Computed values

Formula, Space group, Case, Functional, Remark, Volume [Å³/atom], experimental value
LaLuY2O6, Pm, uniaxial strain ε = -0.5% along [100], DFT-r2SCAN, -, 14.0, -
Zr2VMo, Fm-3m, -, MACE-MPA-0 (machine-learned potential), not the ground state, 18.7, -
Hf3SiC, Pm-3m, -, AM05, -, 16.7, -
L10 AuCu, P4/mmm, uniaxial strain ε = -1.6% along [001], DFT-r2SCAN, -, 14.5, unstrained AuCu (P4/mmm): volume = 14.39 Å³/atom (diffraction)
TiTaSi, P4/nmm, -, DFT-HSE06, -, 16.4, -
chalcopyrite copper thiogallate, -, -, r2SCAN+rVV10+SOC, -, 18.4, volume = 18.72 Å³/atom (diffraction)
Sr2K2NiO2Se2, I4/mmm, -, MACE-MPA-0 (machine-learned potential), -, 22.6, -
GeSe2, P42/mnm, -, DFT-r2SCAN, -, 23.8, -
Pb4Ir2Pt2C3N, Fmmm, -, DFT-r2SCAN, doubtful: two programs disagree under PBEsol, 19.1, -
HfSc2Mn3Ge3, Amm2, -, PET-OMat-S (machine-learned potential), -, 16.3, -
TaP (tantalum monophosphide), Pnma, -, GAM, doubtful: it relaxed to a cell whose proportions differ from the given one's by over 8%, 14.3, -
CuSn, P2_1/m, -, DFT-HSE06, -, 18.6, CuSn (P63/mmc): volume = 19.33 Å³/atom (diffraction)
Cs2LiOCl, P4/mmm, -, PET-MAD-S 1.6 (machine-learned potential), -, 27.2, -
Ag3Cd2BiO6, C2/m, -3% biaxial strain in the (010) plane, DFT-PBEsol, -, 15.2, -
Mg2OS, Pmmn, -, r2SCAN+rVV10, -, 13.7, -
ordered BaS0.25Se0.75, Cmmm, +1.2% isotropic strain within the (100) plane, PET-OMAD-S+D3(BJ) (machine-learned potential), -, 33.6, -
CdSnPAs, I212121, +1% biaxial strain in the (100) plane, HISS, -, 26.6, -
NbTiGe, P-62m, -, DFT-r2SCAN, -, 16.4, -
TiTa2Al4, I4/mmm, -, SevenNet-0 (machine-learned potential), -, 17.6, -
MgZn2O3, P3m1, +3% biaxial strain in the (0001) plane, DFT-r2SCAN, -, 12.3, -
In5PAs4, R3m, -, DFT-PBEsol, -, 27.6, -
PtTe2 (platinum ditelluride), Pnnm, -, DFT-HSE06, -, 25.6, PtTe2 (P-3m1): volume = 24.43 Å³/atom (diffraction)
NiGeF6, R-3, -, MACE-MPA-0 (machine-learned potential), -, 12.0, -
BeCd3Te4, I-42m, -, MS1, -, 31.4, -